Q: What does DFT-HSE06 give for orthorhombic Cu5Ti (#65)?
A: The volume is 12.8 Å³/atom.

Task: estimate the DD-PBE0 result for rhombohedral ordered In0.25Al0.75P0.5As0.5 (#160) (at 6 GPa).
Answer: theoretical band gap 1.80 eV

Task: estimate the DFT-PBEsol result for Li3CoO4 (Cmmm) (remark: not the ground state; without LO-TO splitting).
Answer: highest zone-center phonon frequency 625 cm-1

When unstrained SiO2 (P42/mnm) is measured, the optical gap is 8.75 eV (single crystal, 290 K, optical absorption threshold).
Q: What does DD-RSH-CAM give for orthorhombic tridymite (silica) (#20) (+0.5% biaxial strain in the (001) plane)?
A: The theoretical smallest direct gap is 11.00 eV.